When Fe8Pr6Mg15C (Fm-3m) is calculated with PBE, the average volume per atom is 21.2 Å3/atom. When In2PAs (Ama2) is calculated with MACE-MPA-0+D3(BJ) (machine-learned potential), the average volume per atom is 27.2 Å3/atom. We ran PBEsol on Fe3CoPt2 (P3m1) (remark: doubtful: the run may have ended in a false, metastable or unconverged electronic or spin state) and found that its calculated density is 13.75 g/cm3, its average nearest-neighbour interatomic distance is 2.474 Å, its a-axis length is 2.635 Å, its cell parameter along the c axis is 12.39 Å and its average Pt-site bond length (12 nearest neighbors) is 2.705 Å. We ran PBEsol on In2GeSiO7 (Cm) (uniaxial strain ε = -2% along [010]) and found that its largest Si–ligand distance in the first coordination shell is 1.653 Å and its average strain perpendicular to the loading direction is 0.701 %. We ran PBE0+D3(BJ)-ATM on SnSe2O6 (P21/c) and found that its calculated direct band gap is 5.619 eV. We ran SCAN on Co2ZnGe (Fm-3m) (in the FeCo2Ge lattice) and found that its magnetization M is 0.26 Bohr magnetons per atom. We ran PBEsol on AlGaAsSb (R3m) (uniaxial strain ε = +2% along [0001]) and found that its lowest zone-centre optic mode frequency (negative when imaginary) is 55.57 cm-1. We ran GFN1-xTB (tight binding) on a freestanding sheet of MoWS4 (-1% in-plane uniaxial strain perpendicular to the shortest lattice vector) (remark: doubtful) and found that its hole effective mass (harmonic mean over directions) is 1.225 m_0. When MoVSe3Te (P3m1) is calculated with PBE (remark: doubtful), the N(E) within ~0.2 eV of E_F is 0.215 states/eV per atom and the spin polarization near E_F is -35.84 %. We ran SCAN on ZrGe3O8 (P2/c) (ordering with P2/c symmetry, 50% of pairs unlike) (remark: doubtful: it includes the strain energy of another functional's geometry) and found that its E − E(C222 ordering) is 4.249 meV per atom. We ran PET-OMAD-S (machine-learned potential) on ZnCdS2 (P3m1) and found that its E_f is -0.70 eV atom⁻¹. When V8TlO13 (P1) is calculated with PBE+U, the a-axis length is 6.578 Å, the unit cell dimension b is 6.607 Å and the cell parameter along the c axis is 6.618 Å. We ran PBE+D3(BJ) on CuBiF4 (R-3m) and found that its electron effective mass m* is 0.97 m_0. As measured, MoSSe (Janus 2H-type monolayer, P3m1) has a highest zone-centre phonon of 444 cm⁻¹ (monolayer, 10 K, Raman). We ran PBE+D3(BJ) on MoSSe (P63mc) (remark: without LO-TO splitting) and found that its highest Γ-point phonon frequency is 438 cm-1. In experiments on unstrained Co3ScB2 (P6/mmm), the volume is 10.27 Å³/atom (diffraction). We ran PBE on Co3ScB2 (P6/mmm) ((11-20) biaxial strain, ε = -1.5%) and found that its average volume per atom is 10.0 Å3/atom. We ran rev-vdW-DF2 on Ge2SbAsTe5 (P3m1) (-0.8% biaxial strain in the (0001) plane) and found that its out-of-plane strain normal to (0001) is 0.793 %. When Cd2SeTe (R3m) is calculated with r2SCAN, the polycrystalline shear wave velocity is 1.619 km/s and the Θ_D (elastic) is 170.8 K. We ran HSE06@PBE on Al4In2PAs5 (Cm) (in the Ga2Al4PAs5 lattice) and found that its calculated direct band gap is 2.216 eV. We ran HSE06@PBE on Al3In3AsSb5 (Pmm2) and found that its calculated energy gap is 0.93 eV. We ran PBEsol on Hf2Si3CGe4 (R3m) and found that its calculated density is 7.154 g/cm3, its average nearest-neighbour interatomic distance is 2.324 Å, its a-axis length is 3.125 Å, its cell parameter along the c axis is 61.26 Å and its average Hf-site bond length (4 nearest neighbors) is 2.775 Å. As measured, Si3N4 (amorphous) has a band gap of 5.0 eV (298 K). We ran HSE06 on β-Si3N4 and found that its calculated energy gap is 5.80 eV. We ran LDA on HfCl3 (P63/mcm) (1.5 GPa) (remark: doubtful) and found that its N(E) within ~0.2 eV of E_F is 0.357 states/eV per atom. When zincblende ZnS (F-43m) ((001) biaxial strain, ε = +3%) is calculated with PBE+D3(BJ), the strain energy per atom is 7.959 meV per atom and the mean in-plane normal stress in the tension-positive convention is 2.395 GPa. When L10 PdPt (P4/mmm) (+1.5% equibiaxial strain in (001), other strain components zero) is calculated with PBE, the average nearest-neighbour interatomic distance is 2.812 Å, the minimum first-shell distance around Pt is 2.812 Å and the largest Pt–ligand distance in the first coordination shell is 2.835 Å.